Calculated properties

Compound; Symmetry; System; Method; Volume per atom [A^3/atom]; experimental value
HfNi2Si2; I4/mmm; +1% uniaxial strain along [110]; PET-OMAD-S (machine-learned potential); 13.3; -
3R-CaSi2; R-3m; -; LAK; 22.5; CaSi2 (P-3m1): volume 22.25 Å³/atom (diffraction)
Ca2LaInCu2Se6; Pm; -; HSE06; 24.7; -
Fe11Si; Cmmm; -; PBEsol; 10.9; -
ordered Hg0.4Zn0.6S0.2Se0.8; R3m; -; PET-MAD-S 1.6 (machine-learned potential); 24.7; -
zircon-type LaVO4; -; -; r2SCAN; 15.2; LaVO4 (P21/c): volume 13.90 Å³/atom (293 K, diffraction)
MgC2; P4_2/mnm; biaxial ε∥ = +0.8%, (001) plane; LDA; 12.3; -
Ru3GaC; Pm-3m; -; HSE06; 12.6; -